CsTaAs2 [I-42d, No. 122] by TASK => harmonic average of the effective mass of holes over crystal directions 0.213 m₀
Al6TeSe5 [C2/m] by SevenNet-l3i5 (machine-learned potential) => B_0 61 GPa
GaAl6Sb7 [I-4m2, No. 119] by r2SCAN+rVV10 => electron band mass 0.23 m₀
orthorhombic Cd2SnO4, under +2.4% shear between [001] and [010] by TASK => calculated band gap 2.01 eV
TlPbI3 [R-3, No. 148] by PBEsol => lowest ω_opt(Γ) (< 0 if imaginary) 18.95 cm-1, direction-averaged optical dielectric constant 5.890, long-wavelength refractive index n_∞ averaged over polarisation directions 2.427
ZrTi2N3 [P4/mmm, No. 123] by WC (remark: doubtful: it includes the strain energy of another functional's geometry) => formation enthalpy -2.09 eV/atom
Pt5Ag3 [Cmmm, No. 65] by r²SCAN => lowest ω_opt(Γ) (< 0 if imaginary) 74.75 cm-1
SrCa2PbTeSe3 [Pm] by r2SCAN50+SOC => calculated band gap 4.52 eV
Y2SeH4 [R-3m, No. 166] by WC => harmonic average of the effective mass of holes over crystal directions 0.108 m₀
GaAlAsN [P3m1] by PBEsol => formation enthalpy -0.26 eV/atom
In4GaAs5 [R3m, No. 160] by revTPSS (remark: doubtful: it includes the strain energy of another functional's geometry) => formation enthalpy -0.18 eV/atom
NbWMoC3 [Amm2] by PBEsol => mean atomic volume 10.6 Å^3/atom
MgS2 [Pa-3] by PBEsol => highest zone-center phonon frequency of the computed cell 490.8 cm-1
Hf2GaO [R3m, No. 160] by r²SCAN => formation enthalpy -1.42 eV/atom
HfFeGa5 [P4/mmm, No. 123] by MS-B86bl => mean atomic volume 15.7 Å^3/atom
Ba2SrMgZn2Se6 [C2/m, No. 12] by WC => harmonic average of the effective mass of holes over crystal directions 0.525 m₀
Ir2Si [Fm-3m, No. 225] by HSE06 => B_0 283 GPa
GeS2 [I-42d, No. 122], -1.5% (001) biaxial strain by PET-OMat-S (machine-learned potential) => energy difference ΔE with respect to the unstrained lattice 0.613 meV atom⁻¹, average of the two in-plane principal stresses (tension taken as positive) -0.255 GPa
ZnCdSn2P3As [P1, No. 1], +2% (001) biaxial strain by r²SCAN => lowest ω_opt(Γ) (< 0 if imaginary) 66.84 cm-1
BaRuRhP2 [I-4m2, No. 119] by SevenNet-l3i5 (machine-learned potential) => shear modulus (VRH average) 32.12 GPa, Young's modulus (Voigt–Reuss–Hill average) 85.31 GPa, elastic stiffness c11 162.0 GPa, elastic stiffness c12 81.98 GPa, elastic stiffness c13 49.51 GPa, elastic stiffness c33 97.33 GPa
WC-type NbN, pressurized to 2.5 GPa by PET-OMAD-S (machine-learned potential) => B_0 307 GPa [expt.: NbN (hexagonal epsilon-NbN, P63/mmc) at ambient pressure: bulk modulus = 373.3 GPa (ceramic, 300 K, ultrasonic interferometry)]
Rb2NaZnF6 [Fm-3m, No. 225], lattice fixed to that of K2NaZnF6 by r2SCAN+SOC (remark: doubtful: the average over energy may be far from the value at the Fermi level itself, and can even change the other way) => electronic density of states near the Fermi level (within about 0.2 eV) 0.842 states/eV per atom
V3Mo3N4 [P4mm] by HSE06 => formation enthalpy -0.71 eV/atom
AlN [F-43m], +2% biaxial strain in the (001) plane by PBEsol on HSE06 bands + SOC => one-third of the trace of the electron mobility tensor at room temperature 840.9 cm² V⁻¹ s⁻¹, average in-plane electron mobility at room temperature (strain plane) 926.6 cm² V⁻¹ s⁻¹, mobility of electrons along the normal to the strained plane at room temperature 669.6 cm² V⁻¹ s⁻¹, μ_h (300 K, directional average) 52.06 cm² V⁻¹ s⁻¹, mean μ_p within the strained plane at room temperature 41.74 cm² V⁻¹ s⁻¹, hole drift mobility perpendicular to the plane of strain (T = 300 K) 72.69 cm² V⁻¹ s⁻¹ [expt.: unstrained AlN (P63mc): electron mobility = 426 cm²/(V s); unstrained AlN (wurtzite, P63mc): hole mobility = 14 cm²/(V s) (highest value)]
SiSn [P-6m2, No. 187] by GFN1-xTB (tight binding) => mean atomic volume 27.2 Å^3/atom
Rb2Pt [Fm-3m, No. 225], lattice fixed to that of K2Pt by HSE06 => average nearest-neighbor distance ⟨d_NN⟩ 3.322 angstrom, mean distance between the rubidium site and the 4 closest atoms 3.322 angstrom
CrB-type ScSi [Cmcm], -2% uniaxial strain along [010] by r²SCAN => lowest ω_opt(Γ) (< 0 if imaginary) 198.1 cm-1
Ba3S2Te [P-3m1] by PBEsol => long-wavelength refractive index n_∞ averaged over polarisation directions 2.360
Ge3SnO6 [R-3, No. 148] by r²SCAN (remark: doubtful) => B_0 133 GPa
RbInO2 [R3m, No. 160] by PBEsol => lowest ω_opt(Γ) (< 0 if imaginary) 75.34 cm-1, direction-averaged optical dielectric constant 4.110, isotropic average of the lattice thermal conductivity tensor at room temperature 7.860 W m⁻¹ K⁻¹, in-plane (⊥ c) lattice thermal conductivity at room temperature 9.419 W m⁻¹ K⁻¹, lattice thermal conductivity in the c direction at room temperature 4.743 W m⁻¹ K⁻¹, average lattice thermal conductivity of the isotopically pure crystal at room temperature 7.919 W m⁻¹ K⁻¹
TiAlH6 [R-3, No. 148] by BEEF-vdW (remark: doubtful: it relaxed to a cell whose proportions differ from the given one's by over 8%) => calculated band gap 0.00 eV
corundum-type V2O3 [R-3c] by PET-OMat-S (machine-learned potential) => mean atomic volume 10.7 Å^3/atom [expt.: volume = 9.91 Å³/atom (diffraction)]